At the rev-vdW-DF2 level, Ac₂SiI₂ (space group P3̄m1, No. 164) (biaxially strained by -2% in the (0001) plane) shows a cell volume per atom of 39.8 Å³ per atom.
According to r2SCAN meta-GGA, CuCo₆Ti₅ (space group Immm, No. 71) has a cell volume per atom of 12.4 Å³ per atom.
According to HSE06 hybrid DFT, AlPtSr₂ (space group R3m, No. 160) (biaxially strained by +1.2% in the (0001) plane) has a cell volume per atom of 34.8 Å³ per atom.
According to PET-OMat-S (machine-learned potential), GaPt₂Fe (space group I4/mmm, No. 139) (-1% uniaxial strain parallel to [001]) has a cell volume per atom of 14.4 Å³ per atom.
According to r2SCAN meta-GGA, Sc4AgNi2Mg (space group R-3m) has a cell volume per atom of 18.3 Å³ per atom.
At the r2SCAN meta-GGA level, WPt6Ti5 (space group Cmmm) shows a cell volume per atom of 15.2 Å³ per atom.
According to DFT (PBEsol), AlCoLa₃S₇ (space group P6₃, No. 173) (spin-polarized, FM) (remark: doubtful) has a cell volume per atom of 21.5 Å³ per atom.
According to EAM (force field), Al₅Co₆Ta (space group Cmmm, No. 65) has a cell volume per atom of 13.4 Å³ per atom.
At the MACE-MPA-0+D3(BJ) (machine-learned potential) level, SnZnO2 (space group P21/m) (at 5 GPa) shows a cell volume per atom of 13.7 Å³ per atom.
According to MACE-MPA-0 (machine-learned potential), TaV₂Ge₆ (space group C222, No. 21) has a cell volume per atom of 15.3 Å³ per atom.
Experimentally, Rb2UF6 (Cmcm) has a volume of 17.70 Å³/atom (diffraction). At the HISS level, Rb₂UF₆ (rubidium hexafluorouranate(IV)) (space group P6̄2m, No. 189) shows a cell volume per atom of 16.9 Å³ per atom.
At the rev-vdW-DF2 level, Ga₆TeSe₂S₃ (space group P3m1, No. 156) (+0.5% uniaxial strain parallel to [11̄00]) shows a cell volume per atom of 24.3 Å³ per atom.